Calculated properties

Compound  Symmetry  Functional  Remark  Result  lab value
TlPuO2(CO3)  P63/mmc  DFT-HSE06  -  computed minimum direct energy gap 4.51 eV  -
orthorhombic PrHSe2O6  Pca21, #29  DFT-HSE06  4f levels left out  computed band gap 5.17 eV  -
Rb3NpO4  P2/c  DFT-r2SCAN  -  cell volume per atom 20.0 Å3/atom  -
orthorhombic Mn5Si  Amm2, #38  DFT-r2SCAN  -  C11 158 GPa; C12 61.5 GPa; C13 73.6 GPa; C22 165 GPa; C23 66.2 GPa; C33 122 GPa  -
Sc2CoPt  Fm-3m  DFT-r2SCAN  -  C_abs/V of a small sphere in water (400–700 nm) 19 μm²/μm³; C_abs/V of a small sphere in water (700–1350 nm) 7.1 μm²/μm³  -
Ba6AsSe3S2  C2/m  r²SCAN+rVV10  -  first-neighbor distance r(Ba–S) 3.21 Å; first-neighbor distance r(Ba–Se) 3.23 Å; first-neighbor distance r(Ba–As) 3.32 Å  -
MgFeRh2  P4/mmm  DFT-r2SCAN  -  average QTAIM charge of Mg 1.60 e; average QTAIM charge of Fe 0.60 e; average QTAIM charge of Rh -1.10 e  -
tetragonal ZrO2  P4/n, #85  DFT-r2SCAN  -  computed minimum direct energy gap 4.12 eV  ZrO2 (monoclinic, P21/c): smallest direct gap = 5.3 eV (electron energy loss spectroscopy)
Ti8FeCo2  C2/m  DFT-r2SCAN  -  unscreened free-carrier plasma energy ħω_p 2.37 eV; lowest bare plasma energy over all polarisations 1.94 eV; lowest bulk plasmon energy 16.47 eV; α_s (opaque sample) 42 %; VLT (10 nm film) 15 %; bandwidth of hyperbolic dispersion 0.00 eV  -
tetragonal Cu4Ta5Ge4  I4/m, #87  DFT-r2SCAN  -  lightness (L*) 76; a* value 1; yellowness (b*) 4; chroma C* 4  -
tetragonal AlGa2Zr2  P4/mbm, #127  DFT-r2SCAN  -  lightness (L*) 77; a* value -1; yellowness (b*) 2; chroma C* 2  -
rhombohedral ordered Na0.5Li0.5NiF3  R3, #146  r²SCAN+U shifted to the HSE06 gap  -  n(0) 1.48; electronic contribution to the dielectric constant 2.20; index of refraction n for 589 nm light 1.49; optical birefringence (λ → ∞) 0.001; optical anisotropy Δn (589 nm) 0.001; Abbe number V_d 68  -
triclinic InTlAs2O7  P-1, #2  r²SCAN shifted to the HSE06 gap  -  n(0) 1.83; electronic contribution to the dielectric constant 3.35; index of refraction n for 589 nm light 1.87; optical birefringence (λ → ∞) 0.016; optical anisotropy Δn (589 nm) 0.017; Abbe number V_d 33  -
Ba2Sr3Ca3  Pmmm  DFT-r2SCAN  -  modulus of rigidity 5.3 GPa; Young modulus 14.0 GPa; negative ratio of transverse to axial strain 0.31; crystal density 2.54 g/cm^3; bulk modulus 12.5 GPa; A_U 4.2  -
CaLa2Rh  R-3m  DFT-r2SCAN  -  main component V_zz of the EFG tensor at Ca 0.34 ×10²¹ V/m²; electric field gradient asymmetry η at the calcium nucleus 0.00; unsigned quadrupole coupling constant (QCC) of Ca 0.339 MHz; Ca NQR frequency ν_NQR (highest line) 0.073 MHz; main component V_zz of the EFG tensor at La -0.39 ×10²¹ V/m²; electric field gradient asymmetry η at the lanthanum nucleus 0.00  -
monoclinic Sn3AgSr2  Cm, #8  DFT-r2SCAN  -  density of states at the Fermi level with spin-orbit coupling 0.47 per eV per atom  -
Ni2Pt3Cu3  Immm  DFT-r2SCAN  metallic, and in good metals electrons carry most of the heat  B/G ratio 3.05; P-wave velocity V_P 4.56 km s⁻¹; shear-wave speed c_s 2.17 km s⁻¹; average speed of sound 2.45 km s⁻¹; Debye temperature 311 K; minimum phonon thermal conductivity 0.90 W m-1 K-1  -
VNi4Al  C2/m  DFT-r2SCAN  metallic, and in good metals electrons carry most of the heat  B/G ratio 2.60; P-wave velocity V_P 6.42 km s⁻¹; shear-wave speed c_s 3.23 km s⁻¹; average speed of sound 3.63 km s⁻¹; Debye temperature 482 K; minimum phonon thermal conductivity 1.4 W m-1 K-1  -
orthorhombic CoCrTa  Amm2, #38  DFT-r2SCAN  -  crystal density 12.2 g/cm^3  -
triclinic Ag5Br5Cl2  P-1, #2  r²SCAN+rVV10  -  main component V_zz of the EFG tensor at Cl -4.43 ×10²¹ V/m²; electric field gradient asymmetry η at the chlorine nucleus 0.47; unsigned quadrupole coupling constant (QCC) of Cl 8.75 MHz; Cl NQR frequency ν_NQR (highest line) 4.53 MHz  -
Ni2SbTe2  P63/mmc  DFT-HSE06  -  computed band gap 0.00 eV  -
tetragonal InCu4  I4/m, #87  DFT-r2SCAN  -  Bader volume averaged over Cu sites 12.7 Å^3; Bader volume averaged over In sites 16.0 Å^3  -
tetragonal Ce5NaTe8  I-4, #82  r²SCAN+rVV10  -  magnetic moment 0.07 μB per atom  -
monoclinic MnSr5N5  C2/m, #12  DFT-r2SCAN  -  modulus of rigidity 25.8 GPa; Young modulus 65.7 GPa; negative ratio of transverse to axial strain 0.27; crystal density 4.02 g/cm^3; bulk modulus 46.9 GPa; A_U 0.97  -